Calculated properties

Task: estimate the SevenNet-l3i5 (machine-learned potential) result for Ga1 Mn3 (space group P21/m) (remark: doubtful).
Answer: volume per atom 12 Å3/atom

Q: What does PBEsol give for M'-YTaO4 (space group P2/c) (+3% biaxial strain in the (100) plane)?
A: The volume per atom is 13 Å3/atom.
Measurements on unstrained YTaO4 (P2/c) find a volume of 12.22 Å³/atom (diffraction).

Q: What does PBE+U give for Cu1 F12 Ni5 (space group Cmmm)?
A: The volume per atom is 12 Å3/atom.

Q: What does PBEsol give for Ag1 Cr1 S2 (space group R3m) ([1-100] axis strained uniaxially by +1.5%)?
A: The volume per atom is 18 Å3/atom.
In the lab, unstrained Ag1 Cr1 S2 (R3m) shows a volume of 17.93 Å³/atom (4 K, diffraction).

Task: estimate the AM05 result for ordered BeZnS0.5Te1.5 (space group Cm).
Answer: volume per atom 23 Å3/atom

Q: What does PBE give for ordered Zr0.5Ti0.5N (space group P4/mmm) (biaxially strained by +1.2% in the (001) plane)?
A: The volume per atom is 11 Å3/atom.

Q: What does PBEsol give for Ta1 W1 (space group Cmme) (biaxially strained by -0.5% in the (100) plane)?
A: The volume per atom is 16 Å3/atom.

Q: What does PBEsol give for Al2 As7 B3 Ga2 (space group I-4m2) ([100] axis strained uniaxially by +2.4%)?
A: The volume per atom is 19 Å3/atom.

Task: estimate the PET-OMat-S (machine-learned potential) result for Mn3Zn2Ga (space group P4/mmm).
Answer: volume per atom 14 Å3/atom

Task: estimate the PET-OMAD-S (machine-learned potential) result for ordered Zr2In0.5Al0.5N (space group P-6m2) (biaxially strained by -2% in the (0001) plane).
Answer: volume per atom 16 Å3/atom

Task: estimate the r2SCAN result for PtNi3Ge4 (space group Pmc21) (+4.5% uniaxial strain along [100]).
Answer: volume per atom 14 Å3/atom

Q: What does PBE give for CrGa4 (space group C2/m) (-1% biaxial strain in the (001) plane)?
A: The volume per atom is 16 Å3/atom.

Q: What does PBE give for ordered CuIn0.5Ga0.5O2 (space group Pmma) ([001] axis strained uniaxially by +4.5%)?
A: The volume per atom is 13 Å3/atom.

Task: estimate the PBE result for ordered Na0.5Li0.5AsF6 (space group R-3m) (under an applied pressure of 4.5 GPa).
Answer: volume per atom 14 Å3/atom

Task: estimate the rev-vdW-DF2 result for TiTaS2Te2 (space group P-6m2) (at 1 GPa).
Answer: volume per atom 22 Å3/atom

Q: What does PET-MAD-S 1.6 (machine-learned potential) give for C1 Si2 (space group Cm)?
A: The volume per atom is 13 Å3/atom.

Task: estimate the EAM (force field) result for Co1 Cu1 Ni1 (space group P3m1) ([11-20] axis strained uniaxially by -2.4%).
Answer: volume per atom 11 Å3/atom

Task: estimate the r2SCAN result for ordered In0.5Al1.5O3 (space group Cm).
Answer: volume per atom 11 Å3/atom

Q: What does MACE-MPA-0 (machine-learned potential) give for hcp Al (space group P63/mmc)?
A: The volume per atom is 16 Å3/atom.
Experimentally, Al (Fm-3m) has a volume of 16.41 Å³/atom (diffraction).

Q: What does PET-MAD-S 1.6 (machine-learned potential) give for ordered Na0.75Li0.25NbO3 (space group C2) (biaxially strained by +1.5% in the (001) plane)?
A: The volume per atom is 14 Å3/atom.

Task: estimate the r2SCAN result for WMoN2 (space group Imm2) (+1% uniaxial strain along [100]).
Answer: volume per atom 10 Å3/atom

Q: What does r²SCAN+rVV10 give for GaB2N2P (space group Amm2)?
A: The volume per atom is 13 Å3/atom.

Task: estimate the PET-OMat-S (machine-learned potential) result for TaV3O8 (space group Cmmm).
Answer: volume per atom 11 Å3/atom

Q: What does LDA give for Cr1 O1 Pd1 Se1 (space group Pm) ([001] axis strained uniaxially by +1.6%)?
A: The volume per atom is 14 Å3/atom.

Task: estimate the MACE-MPA-0 (machine-learned potential) result for Mg5 O6 Zn1 (space group P4/mmm).
Answer: volume per atom 10 Å3/atom

Task: estimate the MACE-MPA-0 (machine-learned potential) result for ScCuS2 (space group P3m1).
Answer: volume per atom 18 Å3/atom
When it is measured, the volume is 18.40 Å³/atom (diffraction).

Task: estimate the SevenNet-l3i5 (machine-learned potential) result for Ce1 La3 O4 (space group Amm2) (under an applied pressure of 15 GPa).
Answer: volume per atom 18 Å3/atom

Task: estimate the r2SCAN result for Pb3 Pt1 Se3 Te1 (space group P4/mmm).
Answer: volume per atom 27 Å3/atom

Task: estimate the PET-OMAD-S (machine-learned potential) result for alpha-Ge3N4 (biaxially strained by -2% in the (10-10) plane).
Answer: volume per atom 12 Å3/atom

Task: estimate the PBEsol result for epsilon-TiH2 (biaxially strained by +0.5% in the (110) plane).
Answer: volume per atom 7 Å3/atom
In experiments on unstrained TiH2 (I4/mmm), the volume is 7.25 Å³/atom (diffraction).

Q: What does PBEsol give for Pb1 Se2 Zn1 (space group R-3m) (biaxially strained by -2.4% in the (0001) plane)?
A: The volume per atom is 22 Å3/atom.

Task: estimate the PET-OMAD-S (machine-learned potential) result for Hg7 S1 Se1 Te5 (space group Cm) (biaxially strained by +0.75% in the (001) plane).
Answer: volume per atom 33 Å3/atom